ZrCuSn2 (P4/nmm): calculated and measured properties

Lattice constant c. Calculations give 9.148 Å with PBEsol. Measurements give 9.225 Å.

Lattice constant a. Calculations give 4.134 Å with PBEsol. Experiment gives 4.135 Å.